Computed values

rhombohedral Zn4PdPtLi2 [#166], uniaxially strained by -3% along [11-20] / DFT (LDA) / lattice parameter c 20.62 Å / density 9.150 g cm⁻³ / mean nearest-neighbor separation 2.567 Å / shortest center-to-vertex distance in the Pd coordination polyhedron 2.570 Å / longest Pd bond length in the first coordination shell 2.573 Å / average lateral strain 1.509 %
tetragonal barium aluminum tantalate [#123], +2% (100) biaxial strain / DFT (PBEsol) / lattice parameter c 8.157 Å / density 7.313 g cm⁻³ / mean nearest-neighbor separation 2.135 Å / shortest center-to-vertex distance in the Ta coordination polyhedron 1.975 Å / longest Ta bond length in the first coordination shell 2.039 Å / lattice strain perpendicular to the (100) planes -1.177 %
ε-tungsten hemicarbide, +2.4% (10-10) biaxial strain / DFT (r2SCAN) / lattice parameter c 4.863 Å / density 16.32 g cm⁻³ / mean nearest-neighbor separation 2.114 Å / shortest center-to-vertex distance in the C coordination polyhedron 2.105 Å / longest C bond length in the first coordination shell 2.166 Å / lattice strain perpendicular to the (10-10) planes -1.912 % [measured: unstrained W2C (P-31m): a = 5.19, c = 4.724 Å (neutron powder diffraction); unstrained W2C (hexagonal): density = 17.15 g/cm³ (X-ray)]
tetragonal ordered In0.5Al0.5YN2 [#115], uniaxially strained by -0.5% along [100] / DFT (PBE) / lattice parameter c 8.758 Å / density 5.123 g cm⁻³ / mean nearest-neighbor separation 2.134 Å / shortest center-to-vertex distance in the Al coordination polyhedron 1.960 Å / longest Al bond length in the first coordination shell 1.967 Å / average lateral strain 0.257 %
tetragonal NiCoFe [#107], -2% (100) biaxial strain / DFT (PBE) / lattice parameter c 10.61 Å / density 8.766 g cm⁻³ / mean nearest-neighbor separation 2.440 Å / shortest center-to-vertex distance in the Fe coordination polyhedron 2.440 Å / longest Fe bond length in the first coordination shell 2.538 Å / lattice strain perpendicular to the (100) planes 1.919 %
tetragonal ordered MgSn0.5Si0.5As2 [#82], -1% (110) biaxial strain / DFT (PBEsol) / lattice parameter c 11.18 Å / density 4.089 g cm⁻³ / mean nearest-neighbor separation 2.447 Å / shortest center-to-vertex distance in the Mg coordination polyhedron 2.587 Å / longest Mg bond length in the first coordination shell 2.633 Å / lattice strain perpendicular to the (110) planes 0.914 %
trigonal Sn3In3Au2Ni2 [#156], -0.8% (10-10) biaxial strain / DFT (PBEsol) / lattice parameter c 12.90 Å / density 9.889 g cm⁻³ / mean nearest-neighbor separation 2.618 Å / shortest center-to-vertex distance in the Au coordination polyhedron 2.584 Å / longest Au bond length in the first coordination shell 3.000 Å / lattice strain perpendicular to the (10-10) planes 0.913 %
W4SeTe7 [P3m1] / rev-vdW-DF2 (remark: doubtful) / lattice parameter c 27.98 Å
ScInAl2O6 [R3], -1% biaxial strain in the (10-10) plane / DFT (PBEsol) / lattice parameter c 13.12 Å / density 5.215 g cm⁻³ / mean nearest-neighbor separation 1.916 Å / shortest center-to-vertex distance in the O coordination polyhedron 1.867 Å / longest O bond length in the first coordination shell 2.300 Å / lattice strain perpendicular to the (10-10) planes 0.727 %
hexagonal ordered W0.75Mo0.25Te2 [#187], uniaxially strained by +1.2% along [11-20] / rev-vdW-DF2 / lattice parameter c 28.13 Å / density 9.011 g cm⁻³ / mean nearest-neighbor separation 2.733 Å / shortest center-to-vertex distance in the W coordination polyhedron 2.734 Å / longest W bond length in the first coordination shell 2.743 Å / average lateral strain -0.245 %
tetragonal CuSn3O4 [#99], -1.6% (100) biaxial strain / PBE+D3(BJ) / lattice parameter c 4.562 Å / density 6.091 g cm⁻³ / mean nearest-neighbor separation 2.059 Å / shortest center-to-vertex distance in the Cu coordination polyhedron 1.956 Å / longest Cu bond length in the first coordination shell 1.956 Å / lattice strain perpendicular to the (100) planes 0.343 %
hexagonal manganese monotelluride [#194], uniaxially strained by +1% along [11-20] / DFT (PBEsol) (remark: not the ground state; doubtful) / lattice parameter c 5.664 Å / mean nearest-neighbor separation 2.766 Å / shortest center-to-vertex distance in the Te coordination polyhedron 2.766 Å / longest Te bond length in the first coordination shell 2.778 Å [measured: unstrained MnTe (P63/mmc): a = 4.116, c = 6.661 Å (polycrystal, 4 K, neutron powder diffraction)]